monoclinic ZnCdMg6O8 (space group P2/m) by DFT-PBEsol => shear modulus (Hill average) 93.82 GPa, Young's modulus (Hill average) 235.4 GPa, Poisson's ratio (Hill average) 0.254
monoclinic Sn4S5Te2Se (space group Cm) by MACE-MPA-0 (machine-learned potential) => shear modulus (Hill average) 18.82 GPa, Young's modulus (Hill average) 47.21 GPa, highest zone-centre vibration of the computed cell 284.1 cm⁻¹, energy of mixing from Sn4S5Se3 and Sn4S5Te3 in the R3m structure 2.403 meV/atom, Poisson's ratio (Hill average) 0.254, longitudinal speed of sound in a polycrystal 3.397 km/s
orthorhombic In6P4SbAs (space group C222) by GFN1-xTB (tight binding) => shear modulus (Hill average) 15.79 GPa, Young's modulus (Hill average) 43.63 GPa, highest zone-centre vibration of the computed cell 339.8 cm⁻¹, Poisson's ratio (Hill average) 0.381, Vickers hardness (empirical estimate) 2.385 GPa, longitudinal speed of sound in a polycrystal 4.055 km/s
orthorhombic Mo2Nb (space group Fmmm) by SevenNet-0 (machine-learned potential) => shear modulus (Hill average) 31.16 GPa, Young's modulus (Hill average) 89.18 GPa, Poisson's ratio (Hill average) 0.431, longitudinal speed of sound in a polycrystal 5.223 km/s, transverse speed of sound in a polycrystal 1.817 km/s, elastic Debye temperature 240.6 K
orthorhombic NiRuGeSi (space group Pmn21) by DFT-PBEsol => shear modulus (Hill average) 101.8 GPa, Young's modulus (Hill average) 260.2 GPa, Poisson's ratio (Hill average) 0.278, longitudinal speed of sound in a polycrystal 6.372 km/s, transverse speed of sound in a polycrystal 3.534 km/s, elastic Debye temperature 495.1 K
orthorhombic NiPdPtFe (space group Pmmm) by EAM (force field) => shear modulus (Hill average) 52.17 GPa, Young's modulus (Hill average) 143.6 GPa, Poisson's ratio (Hill average) 0.377
cubic BAs (space group F-43m) by PBE+D3 => shear modulus (Hill average) 127.6 GPa, Young's modulus (Hill average) 288.8 GPa, elastic constant C11 267.5 GPa, elastic constant C12 62.45 GPa, elastic constant C44 147.7 GPa, Poisson's ratio (Hill average) 0.132; vs measured: shear modulus 128 GPa (zinc blende, single crystal, from measured elastic constants), Young's modulus 388 GPa (cubic, single crystal), C11 285 GPa (zinc blende, single crystal, surface acoustic waves and picosecond ultrasonics), C12 76 GPa (single crystal, 295 K, picosecond interferometry), C44 173 GPa (single crystal, 295 K, picosecond interferometry), Poisson's ratio 0.22 (cubic)
orthorhombic CuY2NaS4 (space group Cmcm) by PET-OMAD-S (machine-learned potential) => shear modulus (Hill average) 32.72 GPa, Young's modulus (Hill average) 82.58 GPa, highest zone-centre vibration of the computed cell 335.6 cm⁻¹
orthorhombic WTiZr2Si8 (space group C222) by PET-MAD-S 1.6 (machine-learned potential) => shear modulus (Hill average) 104.4 GPa, Young's modulus (Hill average) 250.9 GPa, highest zone-centre vibration of the computed cell 425.5 cm⁻¹
monoclinic AlCuCo2 (space group C2/c) by MACE-MPA-0 (machine-learned potential) => shear modulus (Hill average) 58.77 GPa, Young's modulus (Hill average) 156.8 GPa, Poisson's ratio (Hill average) 0.334, longitudinal speed of sound in a polycrystal 5.631 km/s, transverse speed of sound in a polycrystal 2.813 km/s, elastic Debye temperature 414.5 K
zinc-blende GaSb (space group F-43m) by PET-MAD-S 1.6 (machine-learned potential) => shear modulus (Hill average) 28.40 GPa, Young's modulus (Hill average) 71.26 GPa, elastic constant C11 73.81 GPa, elastic constant C12 35.72 GPa, elastic constant C44 37.12 GPa, Poisson's ratio (Hill average) 0.255; vs measured: shear modulus 35.4 GPa (zincblende, isotropic polycrystal average), Young's modulus 76 GPa (sphalerite), C11 88.4 GPa (cubic, single crystal), C12 40.4 GPa (ZnS type, single crystal, adiabatic), C44 43.2 GPa (cubic), Poisson's ratio 0.3 (sphalerite)
orthorhombic Al2CuAg2 (space group Immm) by EAM (force field) (remark: doubtful: it relaxed to a cell whose proportions differ from the given one's by over 8%) => shear modulus (Hill average) 37.21 GPa, Young's modulus (Hill average) 101.2 GPa, Poisson's ratio (Hill average) 0.360, longitudinal speed of sound in a polycrystal 4.939 km/s, transverse speed of sound in a polycrystal 2.313 km/s, elastic Debye temperature 308.2 K
monoclinic CdZn5Mg2O8 (space group Pm) by MACE-MPA-0+D3(BJ) (machine-learned potential) => shear modulus (Hill average) 36.40 GPa, Young's modulus (Hill average) 99.52 GPa, highest zone-centre vibration of the computed cell 589.3 cm⁻¹, energy of mixing from MgZn3O4 and MgCd3O4 in the Pm structure 11.30 meV/atom, Poisson's ratio (Hill average) 0.367, longitudinal speed of sound in a polycrystal 5.840 km/s
Mg2CdZn3O6 (space group Cm) by DFT-PBEsol => shear modulus (Hill average) 35.43 GPa, Young's modulus (Hill average) 97.25 GPa, Poisson's ratio (Hill average) 0.372
In2SeS (space group Pmn21) by PET-OMat-S (machine-learned potential) (remark: doubtful: it relaxed to a cell whose proportions differ from the given one's by over 8%) => shear modulus (Hill average) 13.43 GPa, Young's modulus (Hill average) 32.35 GPa, Poisson's ratio (Hill average) 0.205, longitudinal speed of sound in a polycrystal 2.670 km/s, transverse speed of sound in a polycrystal 1.627 km/s, elastic Debye temperature 176.4 K
trigonal CrMo3N4 (space group P-3m1) by PET-OMat-S (machine-learned potential) => shear modulus (Hill average) 192.7 GPa, Young's modulus (Hill average) 480.6 GPa, elastic constant C11 527.3 GPa, elastic constant C12 182.5 GPa, elastic constant C13 193.2 GPa, elastic constant C33 682.2 GPa